Calculated properties

TaB (tantalum monoboride) (Pnma) by r2SCAN meta-GGA → bulk modulus 301 GPa; vs expt.: TaB (Cmcm): bulk modulus = 302 GPa (compression measurement)
W2AuN3 (P-3m1) by a learned potential, on a structure that the potential relaxed and DFT didn't → volume by a learned potential, on a structure that it relaxed and DFT didn't 11.16 Å³ per atom, formation energy by a learned potential, on a structure that it relaxed and DFT didn't -0.127 eV per atom, energy above rivals by a learned potential, on a structure that it relaxed and DFT didn't 186 meV per atom
NdErB2N4 (R32) by r2SCAN meta-GGA (remark: 4f moments left out) → net moment 0.00 μB/atom
Ta15CuSi6N24 (P-62m) by r2SCAN meta-GGA → mean surface energy of the equilibrium shape 1.57 J/m², share of the equilibrium shape on its main form of face 62 %, flatness of the equilibrium shape 3.03, elongation of the equilibrium shape 1, sphericity of the equilibrium shape 0.74, formation energy of a 5 nm particle -1.056 eV per atom
SnInI4 (P1) by r2SCAN meta-GGA → bulk modulus 6 GPa
La7RbSb4Te4 (R-3m) by r2SCAN+rVV10 → shear modulus 26 GPa, Young's modulus 66 GPa
Li2Ba2SrCaSi2N6 (Cc) by DD-r2SCANH with spin-orbit coupling → excess of the least direct gap over the band gap by DD-r2SCANH 0.01 eV
Ca2Cd15Al2Si6O32 (P-1) by r2SCAN meta-GGA → net moment 0.00 μB/atom
Cu2SrO2 (I4_1/amd) by optB86b-vdW → energy of formation -1.51 eV/atom
MnGa3Nb11WO36 (P1) by HSE06 hybrid DFT → calculated band gap 2.97 eV
Zr2AlSi2 (Immm) by r2SCAN meta-GGA → volume 17.2 Å³/atom
LaCu3S3 (Pnma), (101) surface by r2SCAN+rVV10 → surface energy 0.82 J/m2